{"compound": "ceria (CeO2)", "space_group": "Fm-3m", "system": "+1.5% biaxial strain in the (111) plane", "method": "LAK", "volume [Å³ per atom]": 14.0, "lab value": "unstrained CeO2 (Fm-3m): volume 13.20 Å³/atom (diffraction)"}
{"compound": "V3Cr", "space_group": "Immm", "method": "RPA@r2SCAN", "ΔH_f [eV per atom]": -0.04}
{"compound": "tetragonal Al4W2Nb5Ti", "space_group": "I4mm", "system": "+1.2% shear strain between [110] and [001]", "method": "r2SCAN meta-GGA", "remark": "without LO-TO splitting", "ω_max(Γ) [cm⁻¹]": 336}
{"compound": "alpha-GaAgO2", "space_group": "R-3m", "method": "DFT (PBEsol)", "volume [Å³ per atom]": 11.9, "lab value": "GaAgO2 (Pna21): volume 13.59 Å³/atom (293 K, diffraction)"}
{"compound": "hexagonal SiSe2", "space_group": "P6322", "method": "r2SCAN meta-GGA", "crystal density [g/cc]": 3.030, "mean NN distance [Å]": 2.274, "lattice parameter a [Å]": 6.306, "c [Å]": 11.84, "mean distance between the selenium site and the 2 closest atoms [Å]": 2.283, "lab value": "SiSe2 (phase not stated): density 3.665 g/cm³"}
{"compound": "cubic RhAgZnH6", "space_group": "F-43m", "method": "HSE06 hybrid DFT", "calculated energy gap [eV]": 2.49}
{"compound": "hexagonal Cu3Pt2Ba", "space_group": "P6/mmm", "method": "PET-OMat-S (machine-learned potential)", "polycrystalline shear modulus in the Voigt-Reuss-Hill approximation [GPa]": 39.91, "Young's modulus (Voigt–Reuss–Hill average) [GPa]": 105.5, "C11 [GPa]": 128.5, "C12 [GPa]": 67.60, "C13 [GPa]": 81.25, "C33 [GPa]": 192.0}
{"compound": "tetragonal CoFeSrSi2", "space_group": "I-4m2", "system": "+0.75% biaxial strain in the (001) plane", "method": "DFT (PBEsol)", "volume [Å³ per atom]": 16.2}
{"compound": "trigonal PdKS6Br", "space_group": "P312", "method": "DFT (PBEsol)", "ΔH_f [eV per atom]": 0.20}
{"compound": "monoclinic Ba4TeSI2", "space_group": "P2/m", "method": "HSE06 hybrid DFT", "remark": "without LO-TO splitting", "ω_max(Γ) [cm⁻¹]": 188}
{"compound": "orthorhombic Zn3Ag3Au3Zr2Hf", "space_group": "Imm2", "method": "r2SCAN meta-GGA", "mean interatomic distance between zirconium and its 8 nearest neighbouring atoms [Å]": 2.846}
{"compound": "tetragonal CuAuCaGe2", "space_group": "I-4m2", "method": "HSE06 hybrid DFT", "remark": "without LO-TO splitting", "ω_max(Γ) [cm⁻¹]": 248}
{"compound": "tetragonal PtTi2Si2", "space_group": "P4/mbm", "method": "BLYP", "ΔH_f [eV per atom]": -0.71}
{"compound": "tetragonal Al2ZnCuAu2Sc2", "space_group": "P-4m2", "method": "DFT (PBEsol)", "volume [Å³ per atom]": 16.2}
{"compound": "Pt2B", "space_group": "P63/mmc", "system": "+2.25% biaxial strain in the (0001) plane", "method": "DFT (PBEsol)", "remark": "doubtful", "total energy per atom referenced to zero strain [meV atom⁻¹]": 13.48}
{"compound": "cubic GaIrRuV", "space_group": "F-43m", "method": "HSE06 hybrid DFT", "lowest zone-centre optic mode frequency (negative when imaginary) [cm⁻¹]": 198.6}
{"compound": "monoclinic PtNb2Ta2", "space_group": "Cm", "system": "+3.6% uniaxial strain along [010], other dimensions held", "method": "DFT (PBEsol)", "electronic DOS in a window of about ±0.2 eV centered on the Fermi energy [states/eV per atom]": 0.818, "total energy per atom referenced to zero strain [meV atom⁻¹]": 19.40, "uniaxial stress (tension positive) [GPa]": 9.600}
{"compound": "cubic AgPt4La", "space_group": "F-43m", "method": "r2SCAN meta-GGA", "electronic DOS in a window of about ±0.2 eV centered on the Fermi energy [states/eV per atom]": 0.729, "free-carrier plasma energy averaged over all directions [eV]": 4.899, "bulk resistivity × MFP, directional mean [10⁻¹⁶ Ω m²]": 10.47}
{"compound": "orthorhombic MoTaNb2", "space_group": "Cmm2", "method": "DFT (PBEsol)", "volume [Å³ per atom]": 17.0}
{"compound": "Nb2WB6", "space_group": "R-3m", "system": "on the lattice of Mo2WB6", "method": "HSE06 hybrid DFT", "lowest zone-centre optic mode frequency (negative when imaginary) [cm⁻¹]": 108.0}
{"compound": "cubic WHf3C4", "space_group": "Pm-3m", "method": "GAM", "Poisson's ratio (Voigt–Reuss–Hill average)": 0.217, "polycrystalline P-wave velocity [km/s]": 6.084, "shear sound speed (polycrystalline) [km/s]": 3.659, "Debye characteristic temperature from elastic data [K]": 531.8}
{"compound": "tetragonal CoSi2", "space_group": "I4/mcm", "method": "HSEsol", "remark": "without LO-TO splitting", "ω_max(Γ) [cm⁻¹]": 455}
{"compound": "tetragonal GeSiO4", "space_group": "I41md", "system": "-1% uniaxial strain along [110]", "method": "GW (G0W0@r2SCAN)", "calculated energy gap [eV]": 6.14}
{"compound": "Ti2CuGe", "space_group": "P4/mmm", "system": "+1% biaxial strain in the (001) plane, other dimensions held", "method": "r2SCAN meta-GGA", "mean NN distance [Å]": 2.746, "distance from titanium to the closest atom in its first coordination shell [Å]": 2.746, "longest Ti–X distance (X = first-shell neighbor) [Å]": 2.813}
{"compound": "rock-salt ZnO", "system": "-1% uniaxial strain along [001]", "method": "r2SCAN meta-GGA", "lowest zone-centre optic mode frequency (negative when imaginary) [cm⁻¹]": 225.6}
{"compound": "HgIn2TeSe3", "space_group": "Cm", "method": "HSE12", "harmonic mean of the directional hole effective masses [mₑ]": 0.314, "polycrystalline shear modulus in the Voigt-Reuss-Hill approximation [GPa]": 16.78, "Young's modulus (Voigt–Reuss–Hill average) [GPa]": 42.92, "highest phonon frequency at q = 0 for the cell used in the calculation [cm⁻¹]": 208.2, "alloy formation enthalpy from the P-42m parent compounds HgIn2Se4 and HgIn2Te4 [meV atom⁻¹]": 4.891, "Poisson's ratio (Voigt–Reuss–Hill average)": 0.279}
{"compound": "tetragonal ZnBe2MgS4", "space_group": "P-42m", "system": "-1% biaxial strain in the (001) plane", "method": "SevenNet-0 (machine-learned potential)", "total energy per atom referenced to zero strain [meV atom⁻¹]": 1.173, "average in-plane normal stress (+ tensile, − compressive) [GPa]": -1.054}
{"compound": "Zr3Ag2AuAl3", "space_group": "P-62m", "method": "PET-MAD-S 1.6 (machine-learned potential)", "polycrystalline shear modulus in the Voigt-Reuss-Hill approximation [GPa]": 42.41, "Young's modulus (Voigt–Reuss–Hill average) [GPa]": 113.0, "C11 [GPa]": 200.2, "C12 [GPa]": 71.15, "C13 [GPa]": 106.8, "C33 [GPa]": 104.9}
{"compound": "hexagonal KGeAs", "space_group": "P63mc", "method": "DFT (PBEsol)", "bulk modulus [GPa]": 35}
{"compound": "hexagonal In2CN2O2", "space_group": "P63/mmc", "method": "HSE06 hybrid DFT", "calculated direct gap E_g,dir [eV]": 3.404}
{"compound": "w-BN", "space_group": "P63mc", "system": "-4.5% uniaxial strain along [11-20]", "method": "PET-OMat-S (machine-learned potential)", "volume [Å³ per atom]": 5.7, "lab value": "unstrained BN (F-43m): volume 5.91 Å³/atom (diffraction)"}
{"compound": "monoclinic Mo2TiNbSi4", "space_group": "Pm", "method": "DFT (PBEsol)", "volume [Å³ per atom]": 14.4}